Simulation summary

According to r2SCAN, SnHfO4 (Cmmm) has a density of 8.128 g/cc, an avg. NN distance r_NN of 2.071 Å, a lattice parameter a of 6.769 Å, a cell parameter along the b axis of 6.819 Å, a lattice constant c of 3.198 Å and a mean distance between the hafnium site and the 6 closest atoms of 2.075 Å. According to PBEsol, HfSi5N8 (R-3m) has a density of 5.580 g/cc, an avg. NN distance r_NN of 1.842 Å, a lattice parameter a of 5.635 Å, a lattice constant c of 13.99 Å and a mean distance between the hafnium site and the 6 closest atoms of 2.075 Å. According to PBEsol, MgC2 (I4/mmm) has a density of 2.235 g/cc, an avg. NN distance r_NN of 1.568 Å, a lattice parameter a of 3.573 Å, a lattice constant c of 5.624 Å and a mean distance between the magnesium site and the 10 closest atoms of 2.519 Å. Experiment gives MgC2 (I4/mmm) c = 5.03 Å (CaC2 type). Experiment gives MgC2 (tetragonal, ThC2 type) a density of 2.07 g/cm³ (X-ray). According to PBEsol, B2 VRu has a density of 9.594 g/cc, an avg. NN distance r_NN of 2.576 Å, a lattice parameter a of 2.974 Å and a mean distance between the vanadium site and the 8 closest atoms of 2.576 Å. Experimentally, it has a = 3.003 Å (polycrystal, X-ray diffraction). At the rev-vdW-DF2 level, HfZrSnSe6 (P3m1) shows a density of 6.240 g/cc, an avg. NN distance r_NN of 2.703 Å, a lattice parameter a of 3.785 Å, a lattice constant c of 18.50 Å and a mean distance between the tin site and the 6 closest atoms of 2.723 Å. At the PBEsol level, rock-salt strontium selenide shows a density of 4.629 g/cc, an avg. NN distance r_NN of 3.103 Å, a lattice parameter a of 6.206 Å and a mean distance between the selenium site and the 6 closest atoms of 3.103 Å. Experimentally, it has a density of 4.54 g/cm³ and a = 6.246 Å (rock salt). At the PBEsol level, SnSiO4 (I41md) shows a density of 5.811 g/cc, an avg. NN distance r_NN of 1.813 Å, a lattice parameter a of 6.381 Å, a lattice constant c of 5.916 Å and a mean distance between the tin site and the 6 closest atoms of 2.034 Å. According to PBEsol, Hf2TiC2N (P-3m1) has a density of 10.92 g/cc, an avg. NN distance r_NN of 2.226 Å, a lattice parameter a of 3.173 Å, a lattice constant c of 7.722 Å and a mean distance between the titanium site and the 6 closest atoms of 2.208 Å. According to PBE, Li2BiPF12 (P-1) has a density of 3.733 g/cc, an avg. NN distance r_NN of 1.852 Å, a lattice parameter a of 5.216 Å, a cell parameter along the b axis of 5.409 Å, a lattice constant c of 9.084 Å and a mean distance between the phosphorus site and the 6 closest atoms of 1.641 Å. According to PBEsol, InGa2Al3As6 (indium gallium aluminum arsenide) (Cm) has a density of 4.588 g/cc, an avg. NN distance r_NN of 2.465 Å, a lattice parameter a of 13.46 Å, a cell parameter along the b axis of 4.059 Å, a lattice constant c of 11.49 Å and a lattice parameter β (conventional cell) of 115.2 degrees. According to PBE, Ba3TaHf2O9 (barium tantalum hafnium oxide) (P4/mmm) has a density of 8.307 g/cc, an avg. NN distance r_NN of 2.253 Å, a lattice parameter a of 4.172 Å, a lattice constant c of 12.56 Å and a mean distance between the hafnium site and the 6 closest atoms of 2.095 Å. According to PBEsol, InBP2 (P3m1) has a density of 4.391 g/cc, an avg. NN distance r_NN of 2.124 Å, a lattice parameter a of 3.601 Å, a lattice constant c of 6.315 Å and a mean distance between the indium site and the 4 closest atoms of 2.453 Å. At the PBE level, Ba2ZnReO6 (barium zinc rhenium oxide) (Fm-3m) shows a density of 7.539 g/cc, an avg. NN distance r_NN of 2.152 Å, a lattice parameter a of 8.184 Å and a mean distance between the rhenium site and the 6 closest atoms of 1.940 Å. Measurements on it find a = 8.09 Å (90 K, synchrotron X-ray powder diffraction). According to PBEsol, FeZnO2 (iron zinc oxide) (C2/m) (remark: not the ground state) has a density of 6.542 g/cc, an avg. NN distance r_NN of 2.094 Å, a lattice parameter a of 5.280 Å, a cell parameter along the b axis of 2.901 Å, a lattice constant c of 5.330 Å and a lattice parameter β (conventional cell) of 107.7 degrees. At the rev-vdW-DF2 level, aluminum phosphide (P-6m2) shows a density of 2.319 g/cc, an avg. NN distance r_NN of 2.301 Å, a lattice parameter a of 3.986 Å, a lattice constant c of 6.033 Å and a mean distance between the aluminum site and the 3 closest atoms of 2.301 Å. Experimentally, AlP (zincblende, F-43m) has a density of 2.38 g/cm³. At the PBEsol level, ordered Sc0.6Ga0.4N (R-3m) shows a density of 5.450 g/cc, an avg. NN distance r_NN of 2.180 Å, a lattice parameter a of 3.108 Å, a lattice constant c of 37.62 Å and a mean distance between the gallium site and the 6 closest atoms of 2.155 Å. At the rev-vdW-DF2 level, ordered NbS1.5Se0.5 (P3m1) shows a density of 4.984 g/cc, an avg. NN distance r_NN of 2.498 Å, a lattice parameter a of 3.354 Å, a lattice constant c of 12.34 Å and a mean distance between the niobium site and the 6 closest atoms of 2.510 Å. According to PBE, Nb6AlSiC4 (P-6m2) has a density of 6.891 g/cc, an avg. NN distance r_NN of 2.298 Å, a lattice parameter a of 3.132 Å, a lattice constant c of 18.73 Å and an avg. 1NN shell distance (Nb site) of 2.215 Å. According to LDA, TiNbCu4 intermetallic (F-43m) (+1% (001) biaxial strain) has a density of 8.463 g/cc, an avg. NN distance r_NN of 2.515 Å, a distance from titanium to the closest atom in its first coordination shell of 2.776 Å, a longest Ti bond length in the first coordination shell of 2.931 Å and a strain along the (001) plane normal of -1.114 %. At the PBEsol level, PbZn3S4 (P3m1) shows a density of 4.989 g/cc, an avg. NN distance r_NN of 2.377 Å, a lattice parameter a of 3.845 Å, a lattice constant c of 13.82 Å and a mean distance between the lead site and the 4 closest atoms of 2.804 Å. According to PBE, ordered Ba0.5Sr0.5ZrS3 (P-6m2) has a density of 3.929 g/cc, an avg. NN distance r_NN of 2.733 Å, a lattice parameter a of 6.847 Å, a lattice constant c of 6.242 Å and a mean distance between the zirconium site and the 6 closest atoms of 2.561 Å. According to r2SCAN, HfCrN2 (P-3m1) has a density of 10.13 g/cc, an avg. NN distance r_NN of 2.175 Å, a lattice parameter a of 3.058 Å, a lattice constant c of 5.232 Å and a mean distance between the chromium site and the 6 closest atoms of 2.153 Å. At the LDA level, In5AlN6 (indium aluminum nitride) (P31m) shows a density of 6.691 g/cc, an avg. NN distance r_NN of 2.027 Å, a lattice parameter a of 5.947 Å, a lattice constant c of 5.552 Å and a mean distance between the aluminum site and the 4 closest atoms of 1.899 Å. According to rev-vdW-DF2, Mg2CdSn5Se8 (Pm) has a density of 5.191 g/cc, an avg. NN distance r_NN of 2.697 Å, a lattice parameter a of 9.991 Å, a cell parameter along the b axis of 4.137 Å, a lattice constant c of 11.29 Å and a lattice parameter β (conventional cell) of 108.1 degrees.